Simulation summary

compound & symmetry & case & observed & functional & remark & atomic volume [A^3/atom] \\
\hline
La2TiVO6 & Fm-3m, #225 & - & - & PET-OMat-S (machine-learned potential) & - & 12 \\
cubic CaTiO3 & Pm-3m, #221 & - & CaTiO3 (Pnma): volume 11.17 Å³/atom (diffraction) & revTPSS & - & 12 \\
Sr2ZrTiO6 & P4mm, #99 & - & - & DFT (PBE) & - & 13 \\
MoP & P63/mmc & started as wurtzite & MoP (P-6m2): volume 14.35 Å³/atom (diffraction) & DFT (PBE) & - & 18 \\
Ta2VNb3C6 & C2/m, #12 & +0.75% biaxial strain in the (100) plane & - & PET-OMAD-S (machine-learned potential) & - & 11 \\
TaNbS2Te2 & P3m1, #156 & - & - & r2SCAN+D3(BJ) & - & 23 \\
Hf2CN & C2 & - & - & PET-OMAD-S (machine-learned potential) & - & 12 \\
Cs2Pb2Cl3IBr2 & Pmm2, #25 & - & - & PET-MAD-S 1.6 (machine-learned potential) & - & 41 \\
HgCd3S2Se2 & P3m1, #156 & - & - & DFT (PBEsol) & - & 27 \\
InAl3As2P2 & C2, #5 & - & - & DFT (PBEsol) & - & 23 \\
Cu4As2S & P4/mmm & - & - & DFT (PBE) & - & 17 \\
InSbTe3 & Immm, #71 & at 6 GPa & - & MACE-MPA-0 (machine-learned potential) & - & 28 \\
kesterite Ag2ZnSiSe4 & - & +1% uniaxial strain along [100] & - & DFT (PBE) & - & 25 \\
Cs2ZrBrI5 & I4mm, #107 & - & - & r2SCAN+D3(BJ)-ATM & - & 43 \\
MgLu2O4 & I4/mmm, #139 & - & - & DFT (PBE) & - & 12 \\
Pd & - & - & volume 14.75 Å³/atom (diffraction) & r2SCAN meta-GGA & - & 15 \\
In3Ga3Al2As8 & P3m1, #156 & -2.4% biaxial strain in the (0001) plane & - & GFN1-xTB (tight binding) & - & 23 \\
rhombohedral KNbO3 & - & - & KNbO3 (P4mm): volume 12.98 Å³/atom (diffraction) & MACE-MPA-0+D3(BJ) (machine-learned potential) & - & 13 \\
Pb2ZrSnO6 & Amm2, #38 & - & - & DFT (PBEsol) & - & 14 \\
In3AlP2As2 & Cm & +3% biaxial strain in the (100) plane & - & DFT (PBEsol) & - & 26 \\
Hf2SSe3 & P3m1 & - & - & PBE+D3(BJ) & - & 24 \\
Ti4AlGeC2 & P-6m2 & -1.2% biaxial strain in the (0001) plane & - & DFT (PBE) & - & 13 \\
WMoO6 & Pm, #6 & +1.2% biaxial strain in the (001) plane & - & rev-vdW-DF2 & - & 13 \\
CoMn & R-3m, #166 & - & - & PET-OMat-S (machine-learned potential) & - & 10 \\
HfW & Cmmm, #65 & - & - & DFT (PBE) & - & 18 \\
LiAsF6 & R-3, #148 & -1.6% biaxial strain in the (0001) plane & - & r2SCAN meta-GGA & doubtful: two programs disagree under PBEsol & 11 \\
zinc-blende GaP & F-43m & - & volume 20.24 Å³/atom (diffraction) & PBE+D3 & - & 21 \\
TaNbP2 & Imm2, #44 & - & - & DFT (PBEsol) & - & 15 \\
CoPt3Si4 & Pm, #6 & - & - & DFT (PBEsol) & - & 14 \\
ZrSi4N5 & R-3m, #166 & - & - & DFT (PBE) & - & 10 \\
Bi4Si3O12 & I-43d, #220 & - & volume 14.38 Å³/atom (diffraction) & DFT (PBEsol) & - & 14 \\
Li2Ag4PtNi & R-3m, #166 & - & - & PET-OMat-S (machine-learned potential) & - & 16 \\